First-principles data

1. cubic TiCr₂Mn (F-43m): r2SCAN elastic shear modulus 67.1 GPa, Young modulus 164 GPa, Poisson ratio 0.22, density 6.46 g/cm3, incompressibility K 97.0 GPa, universal anisotropic index 0.38
2. hexagonal tantalum phosphide (TaP) (P-6m2): r2SCAN elastic shear modulus 132 GPa, Young modulus 329 GPa, Poisson ratio 0.24, density 11.1 g/cm3, incompressibility K 206 GPa, universal anisotropic index 0.79 [observed: TaP (I41md): bulk modulus = 225 GPa (synchrotron XRD in a diamond anvil cell); TaP (tetragonal, I41md): density = 11.15 g/cm³]
3. monoclinic trifluorobromomethane (CBrF₃) (P2₁/c): r²SCAN+rVV10 elastic shear modulus 4.6 GPa, Young modulus 11.8 GPa, Poisson ratio 0.28, density 2.95 g/cm3, incompressibility K 8.8 GPa, universal anisotropic index 0.86
4. tetragonal Ca₅Pd₄Au (P4/mmm): r2SCAN elastic shear modulus 25.8 GPa, Young modulus 67.7 GPa, Poisson ratio 0.31, density 6.24 g/cm3, incompressibility K 60.0 GPa, universal anisotropic index 0.02
5. rhombohedral Sn₄Sb₂P (R-3m): r²SCAN+rVV10 elastic shear modulus 34.6 GPa, Young modulus 84.7 GPa, Poisson ratio 0.22, density 6.58 g/cm3, incompressibility K 50.5 GPa, universal anisotropic index 0.68
6. rhombohedral SrCu₃ (R-3m): r2SCAN elastic shear modulus 27.8 GPa, Young modulus 72.6 GPa, Poisson ratio 0.31, density 5.85 g/cm3, incompressibility K 59.9 GPa, universal anisotropic index 2.5
7. monoclinic SmFeGe₂O₇ (P2₁/c): r²SCAN+U elastic shear modulus 58.2 GPa, Young modulus 153 GPa, Poisson ratio 0.32, density 5.64 g/cm3, incompressibility K 139 GPa, universal anisotropic index 0.74
8. tetragonal FeRh₉Pt₂ (P4/mmm): r2SCAN elastic shear modulus 134 GPa, Young modulus 344 GPa, Poisson ratio 0.28, density 13.7 g/cm3, incompressibility K 266 GPa, universal anisotropic index 0.38
9. BaMo3O10 (P21/c): r2SCAN elastic shear modulus 30.8 GPa, Young modulus 76.7 GPa, Poisson ratio 0.25, density 5.00 g/cm3, incompressibility K 42.7 GPa, universal anisotropic index 1.3
10. Y5Pd2Sb (I4/mcm): r2SCAN elastic shear modulus 23.6 GPa, Young modulus 63.7 GPa, Poisson ratio 0.35, density 6.29 g/cm3, incompressibility K 70.2 GPa, universal anisotropic index 1.3
11. tetragonal Mg₄MnTe₄S (I-4): r²SCAN+rVV10 elastic shear modulus 14.1 GPa, Young modulus 38.1 GPa, Poisson ratio 0.35, density 3.79 g/cm3, incompressibility K 43.2 GPa, universal anisotropic index 1.0
12. tetragonal SrMg₂PtGe (I4mm): r2SCAN elastic shear modulus 29.2 GPa, Young modulus 75.8 GPa, Poisson ratio 0.30, density 5.97 g/cm3, incompressibility K 62.4 GPa, universal anisotropic index 0.20
13. cubic Dy₃Ni₆Ga₂ (Im-3m): r2SCAN elastic shear modulus 57.3 GPa, Young modulus 147 GPa, Poisson ratio 0.28, density 9.49 g/cm3, incompressibility K 112 GPa, universal anisotropic index 0.32
14. tetragonal CaPt₃Ga₄ (P4/mmm): r2SCAN elastic shear modulus 19.4 GPa, Young modulus 55.3 GPa, Poisson ratio 0.42, density 10.2 g/cm3, incompressibility K 114 GPa, universal anisotropic index 0.29
15. triclinic BiZrO₄ (P-1): r2SCAN elastic shear modulus 42.7 GPa, Young modulus 114 GPa, Poisson ratio 0.34, density 7.60 g/cm3, incompressibility K 93.9 GPa, universal anisotropic index 6.7
16. CaLa2O4 (Fd-3m): r2SCAN elastic shear modulus 37.0 GPa, Young modulus 98.4 GPa, Poisson ratio 0.33, density 4.86 g/cm3, incompressibility K 95.8 GPa, universal anisotropic index 0.09